DFT results

TPSS gives tetragonal WTi₂ in No. 139 a density of states within about 0.2 eV of the Fermi level of 1.693 states/eV per atom and a mean Fermi velocity of 2.763 10⁵ m/s. DFT (PBEsol) predicts that rhombohedral Eu₂GaAl₃ in No. 166 (-2.25% biaxial strain in (0001), no Poisson relaxation) (remark: doubtful) has a density of states within about 0.2 eV of the Fermi level of 1.154 states/eV per atom and a spin polarisation near the Fermi level of 65.48 %. DFT-LDA predicts that Cd2SSe in P4/nmm (remark: doubtful) has a density of states within about 0.2 eV of the Fermi level of 0.123 states/eV per atom. DFT-LDA gives rhombohedral Ta₂Nb₃C₅ in No. 166 a density of states within about 0.2 eV of the Fermi level of 0.372 states/eV per atom. DFT (PBEsol) predicts that MoCr3 in Cmmm has a density of states within about 0.2 eV of the Fermi level of 0.757 states/eV per atom and a mean Fermi velocity of 4.799 10⁵ m/s. AM05 gives RuPt in P-6m2 (at 4 GPa) a density of states within about 0.2 eV of the Fermi level of 1.326 states/eV per atom and a mean Fermi velocity of 3.736 10⁵ m/s. RPBE+D3 predicts that rhombohedral Ag₂I₃ in No. 167 (at p = 4.5 GPa) has a density of states within about 0.2 eV of the Fermi level of 0.915 states/eV per atom. DFT (PBEsol) predicts that monoclinic CuCo₂AlO₄ in No. 12 (biaxially strained by +0.75% in the (001) plane) has a density of states within about 0.2 eV of the Fermi level of 0.340 states/eV per atom, an energy relative to the unstrained cell of 1.159 meV/atom and a mean in-plane stress, positive in tension of 2.706 GPa. r2SCAN meta-GGA gives CoAg in P-6m2 a density of states within about 0.2 eV of the Fermi level of 0.488 states/eV per atom, a mean Fermi velocity of 5.628 10⁵ m/s, a spin polarisation near the Fermi level of -48.66 % and a largest spin moment on one atom of 1.922 μB. TPSS predicts that rhombohedral Sn₂AsI in No. 166 (at p = 6 GPa) has a density of states within about 0.2 eV of the Fermi level of 0.163 states/eV per atom and a mean Fermi velocity of 6.335 10⁵ m/s. r2SCAN meta-GGA gives monoclinic GeSi₃C₃Sn in No. 8 (biaxially strained by +2.25% in the (001) plane) a density of states within about 0.2 eV of the Fermi level of 0.031 states/eV per atom, an energy relative to the unstrained cell of 13.35 meV/atom and a mean in-plane stress, positive in tension of 6.665 GPa. PW91 gives AgAl in R-3m a density of states within about 0.2 eV of the Fermi level of 0.347 states/eV per atom and a mean Fermi velocity of 9.288 10⁵ m/s. DFT (PBE) gives hexagonal MnRh₆Co in No. 187 (-3.6% uniaxial deformation along [11̄00]) a density of states within about 0.2 eV of the Fermi level of 1.408 states/eV per atom, a spin polarisation near the Fermi level of -21.11 %, a largest spin moment on one atom of 2.972 μB, an energy relative to the unstrained cell of 18.19 meV/atom and a uniaxial stress, positive in tension of -12.01 GPa. As measured, unstrained Ni (Fm-3m) has an ordered moment of 0.62 μB (for Ni, neutron scattering). DFT (PBEsol) gives Ni in Fm-3m (-0.8% uniaxial strain along [001]) a density of states within about 0.2 eV of the Fermi level of 1.646 states/eV per atom, a mean Fermi velocity of 2.860 10⁵ m/s, a spin polarisation near the Fermi level of -79.45 %, a largest spin moment on one atom of 0.628 μB, an energy relative to the unstrained cell of 0.384 meV/atom and a uniaxial stress, positive in tension of -1.393 GPa. SCAN predicts that Ta6PbSn in Pm-3 has a density of states within about 0.2 eV of the Fermi level of 1.080 states/eV per atom. DFT-LDA gives monoclinic Ni₂Pd₂GeSi₃ in No. 6 a density of states within about 0.2 eV of the Fermi level of 0.298 states/eV per atom. DFT (PBEsol) predicts that hexagonal Mg₂Lu in No. 194 has a density of states within about 0.2 eV of the Fermi level of 0.917 states/eV per atom. DFT (PBE) predicts that rhombohedral Mn₄SiGe₃ in No. 146 (biaxially strained by -3% in the (112̄0) plane) (remark: doubtful: the run may have ended in a false, metastable or unconverged electronic or spin state) has a density of states within about 0.2 eV of the Fermi level of 0.785 states/eV per atom, a spin polarisation near the Fermi level of -28.39 %, a largest spin moment on one atom of 1.194 μB, an energy relative to the unstrained cell of 21.82 meV/atom and a mean in-plane stress, positive in tension of -7.760 GPa. DFT (PBE) gives orthorhombic CoPd₃Ni₂ in No. 38 (biaxially strained by +2% in the (001) plane) a density of states within about 0.2 eV of the Fermi level of 1.553 states/eV per atom, a spin polarisation near the Fermi level of -80.45 %, a largest spin moment on one atom of 2.046 μB, an energy relative to the unstrained cell of 8.259 meV/atom and a mean in-plane stress, positive in tension of 4.756 GPa. r2SCAN meta-GGA predicts that cubic LaPtSn in No. 216 (at the lattice parameters of ThPtSn) has a density of states within about 0.2 eV of the Fermi level of 1.840 states/eV per atom and a mean Fermi velocity of 1.777 10⁵ m/s. As measured, MnTe2 (cubic, Pa-3) has an ordered moment of 5 μB (for Mn, 4.2 K). r2SCAN meta-GGA gives MnTe2 in P63/mmc a density of states within about 0.2 eV of the Fermi level of 0.295 states/eV per atom, a spin polarisation near the Fermi level of 86.21 % and a largest spin moment on one atom of 3.405 μB. In experiments on Ge (Fd-3m), the shear modulus is 54.5 GPa (isotropic aggregate from single-crystal elastic constants), the Young's modulus is 131.1 GPa (298 K), the C11 is 126 GPa (cubic, single crystal), the C12 is 49.4 GPa (298 K) and the C44 is 67.1 GPa (diamond structure). DFT (PBEsol) predicts that diamond-cubic Ge in Fd-3m has a density of states within about 0.2 eV of the Fermi level of 0.018 states/eV per atom, a shear modulus (Hill average) of 48.07 GPa, a Young's modulus (Hill average) of 116.6 GPa, an elastic constant C11 of 114.8 GPa, an elastic constant C12 of 43.98 GPa and an elastic constant C44 of 59.01 GPa. As measured, Fe (Im-3m) has an ordered moment of 2.2 μB (bcc, for Fe, 0 K, neutron diffraction). WC predicts that ferrite (iron) has a density of states within about 0.2 eV of the Fermi level of 0.979 states/eV per atom, a mean Fermi velocity of 3.971 10⁵ m/s, a spin polarisation near the Fermi level of 46.44 % and a largest spin moment on one atom of 2.204 μB. DFT-LDA gives orthorhombic HfTiN in No. 31 (+1.6% uniaxial deformation along [010], cell otherwise fixed) a density of states within about 0.2 eV of the Fermi level of 0.484 states/eV per atom. DFT (PBE) predicts that orthorhombic Ag₃Zn₃CdSn in No. 25 (remark: doubtful) has a density of states within about 0.2 eV of the Fermi level of 0.277 states/eV per atom. DFT (PBEsol) gives tetragonal Ta₃Zr₂C₅ in No. 139 a density of states within about 0.2 eV of the Fermi level of 0.302 states/eV per atom. DFT-LDA gives cubic nickel disilicide (NiSi₂) in No. 225 a density of states within about 0.2 eV of the Fermi level of 0.301 states/eV per atom and a mean Fermi velocity of 6.972 10⁵ m/s. DFT (PBE) gives monoclinic TaVMoSi₆ in No. 3 (+2.4% biaxial strain in (001), no Poisson relaxation) a density of states within about 0.2 eV of the Fermi level of 0.449 states/eV per atom, an energy relative to the unstrained cell of 22.44 meV/atom and a mean in-plane stress, positive in tension of 10.34 GPa. r2SCAN meta-GGA predicts that tetragonal In₅P₃Bi₂ in No. 119 (at the lattice parameters of In₅P₃Sb₂) (remark: doubtful) has a density of states within about 0.2 eV of the Fermi level of 0.015 states/eV per atom. DFT-LDA predicts that PbSnAs2 in R3m has a density of states within about 0.2 eV of the Fermi level of 0.499 states/eV per atom and a mean Fermi velocity of 8.014 10⁵ m/s. DFT (PBEsol) predicts that PdNiSi2 in P4mm has a density of states within about 0.2 eV of the Fermi level of 0.284 states/eV per atom, a mean Fermi velocity of 6.248 10⁵ m/s, a shear modulus (Hill average) of 42.95 GPa, a Young's modulus (Hill average) of 119.3 GPa, an elastic constant C11 of 189.1 GPa and an elastic constant C12 of 186.9 GPa. DFT (PBE) predicts that rhombohedral Hf₅Al₂C₃ in No. 166 (at p = 12 GPa) has a density of states within about 0.2 eV of the Fermi level of 0.275 states/eV per atom.